## calcium nitride (Ca2N) (R-3m, no. 166)
LAK results
a: 3.609 Å
unit cell dimension c: 19.364 Å
measured: a = 3.62 Å

## rock-salt PbTe (Fm-3m, no. 225)
HSEsol results
highest vibrational frequency at Γ including longitudinal-transverse optical splitting: 119 cm-1
LO phonon frequency at Γ: 119 cm-1
measured: zone-centre LO phonon = 110 cm⁻¹